DFT results

Crystal  Symmetry  System  Method  Remark  Result  experiment
In2AlNP2  P3m1  at 4.5 GPa  optB88-vdW  -  N(E) within ~0.2 eV of EF 0.085 states/eV per atom  -
Ag  Fm-3m  -  DFT-LDA  -  N(E) within ~0.2 eV of EF 0.263 states/eV per atom; average band velocity magnitude at EF 14.19 10⁵ m/s  -
SrPd5  P6/mmm  -  DFT-LDA  -  N(E) within ~0.2 eV of EF 0.861 states/eV per atom  -
rhombohedral TiHfCN  R-3m  -2% [11-20] uniaxial strain  DFT (PBEsol)  -  N(E) within ~0.2 eV of EF 0.307 states/eV per atom; ΔE vs. the undeformed cell 6.293 meV/atom; uniaxial stress (tension positive) -9.526 GPa  -
D022 NbAl3  -  (001) plane strained biaxially by +1.5%  DFT (PBE)  -  N(E) within ~0.2 eV of EF 0.136 states/eV per atom  -
rhombohedral ordered Ta0.5Nb0.5C  R-3m  -  DFT (PBEsol)  -  N(E) within ~0.2 eV of EF 0.334 states/eV per atom; average band velocity magnitude at EF 7.585 10⁵ m/s; ΔE relative to P-3m1 -1.98 meV/atom  -
A15 V3Si  -  -  PW91  -  N(E) within ~0.2 eV of EF 1.525 states/eV per atom  -
TaMo  Cmmm  -  r2SCAN+D3(BJ)+SOC  -  N(E) within ~0.2 eV of EF 0.673 states/eV per atom; average band velocity magnitude at EF 6.791 10⁵ m/s  -
Ta2VC3  Immm  +1.2% biaxial strain in the (001) plane  DFT-LDA  -  N(E) within ~0.2 eV of EF 0.457 states/eV per atom  -
hexagonal Pt6Ge2Si  P-6  -  DFT (PBE)  -  N(E) within ~0.2 eV of EF 0.200 states/eV per atom  -
1T-PtSe2  P-3m1  -2% biaxial strain in the (0001) plane  DFT (r2SCAN)  -  N(E) within ~0.2 eV of EF 0.187 states/eV per atom  -
orthorhombic NiCu7  Cmmm  -  revPBE  -  N(E) within ~0.2 eV of EF 0.385 states/eV per atom  -
monoclinic ordered Ta0.4Nb0.6N  C2/m  -  DFT (r2SCAN)  -  N(E) within ~0.2 eV of EF 0.381 states/eV per atom  -
tetragonal Ti4Co5Pt  P4/mmm  (001) plane strained biaxially by +2%  DFT (PBE)  -  N(E) within ~0.2 eV of EF 1.004 states/eV per atom; average in-plane stress (tensile positive) 5.794 GPa  -
Nb2Mo2S5Se3  -  2D sheet, biaxial strain ε∥ = +3%  DFT-LDA  -  N(E) within ~0.2 eV of EF 0.503 states/eV per atom  -
trigonal IrPd  P-3m1  -  DFT (PBE)  -  N(E) within ~0.2 eV of EF 1.253 states/eV per atom  -
cubic LaS  Fm-3m  cell parameters taken from YS  DFT (PBE)  -  N(E) within ~0.2 eV of EF 0.463 states/eV per atom; average band velocity magnitude at EF 8.160 10⁵ m/s; directionally averaged bare plasma frequency 6.588 eV; directionally averaged resistivity–mean free path product 9.903 10⁻¹⁶ Ω m²  -
orthorhombic AlVO2Se2  Cmmm  cell parameters taken from AlTaO2Se2  PW91  -  N(E) within ~0.2 eV of EF 0.673 states/eV per atom; DOS spin polarization near EF 58.11 %; largest local spin magnetic moment μ_spin 1.173 μB  -
tetragonal Mn6AlGe  P4/mmm  -  DFT (PBE)  not the ground state  N(E) within ~0.2 eV of EF 1.204 states/eV per atom; DOS spin polarization near EF 31.90 %; largest local spin magnetic moment μ_spin 1.817 μB  -
cubic CaBi3  Pm-3m  cell parameters taken from BaBi3  LDA (VWN)  doubtful  N(E) within ~0.2 eV of EF 0.481 states/eV per atom; average band velocity magnitude at EF 9.195 10⁵ m/s  -
hexagonal CdIn  P-6m2  -  PBEsol+SOC  -  N(E) within ~0.2 eV of EF 0.458 states/eV per atom; average band velocity magnitude at EF 12.51 10⁵ m/s  -
L12 Pd3Au  Pm-3m  -  DFT (PBE)  -  N(E) within ~0.2 eV of EF 1.318 states/eV per atom  -
orthorhombic RuCo2Ni  Pmm2  -  r2SCAN+rVV10  -  N(E) within ~0.2 eV of EF 0.988 states/eV per atom; average band velocity magnitude at EF 2.772 10⁵ m/s; DOS spin polarization near EF -26.95 %; largest local spin magnetic moment μ_spin 1.989 μB  -
tetragonal Hf2Ni2Al  P4/mbm  +1.6% equibiaxial strain in (001), other strain components zero  DFT (PBE)  -  N(E) within ~0.2 eV of EF 0.638 states/eV per atom; ΔE vs. the undeformed cell 7.327 meV/atom; average in-plane stress (tensile positive) 4.702 GPa  -
Co  Fm-3m  +1% biaxial strain in the (110) plane  DFT (PBE)  -  N(E) within ~0.2 eV of EF 1.209 states/eV per atom; average band velocity magnitude at EF 3.638 10⁵ m/s; DOS spin polarization near EF -74.46 %; largest local spin magnetic moment μ_spin 1.652 μB; ΔE vs. the undeformed cell 2.819 meV/atom; average in-plane stress (tensile positive) 4.117 GPa  Co (cubic close-packed (fcc), nanocrystalline, Fm-3m): ordered moment = 1.8 μB (film, 21.6 nm, for Co, 300 K, SQUID magnetometry)
tetragonal CuInAg  I4mm  cell parameters taken from CuInSn  DFT-LDA  -  N(E) within ~0.2 eV of EF 0.347 states/eV per atom  -
NbW2S6  -  sheet  DFT (PBEsol)  -  N(E) within ~0.2 eV of EF 0.349 states/eV per atom  -
Fe3CoB4  Pm  -1% uniaxial strain along [001]  DFT-LDA  -  N(E) within ~0.2 eV of EF 0.700 states/eV per atom; DOS spin polarization near EF -65.29 %; largest local spin magnetic moment μ_spin 1.489 μB  -
monoclinic Ta2NbCN2  Pm  -  DFT (PBE)  -  N(E) within ~0.2 eV of EF 0.226 states/eV per atom; arithmetic mean of the Voigt and Reuss shear moduli 162.1 GPa; Hill Young's modulus EH 408.2 GPa  -
orthorhombic ZnGeN2  Ima2  -  DFT (PBE)  -  N(E) within ~0.2 eV of EF 0.030 states/eV per atom  -
LiReSbBi  I4/mmm  -  PW91  -  N(E) within ~0.2 eV of EF 0.703 states/eV per atom; DOS spin polarization near EF 10.58 %  -
rock-salt NbC  Fm-3m  -  DFT (PBE)  -  N(E) within ~0.2 eV of EF 0.356 states/eV per atom; average band velocity magnitude at EF 8.253 10⁵ m/s  -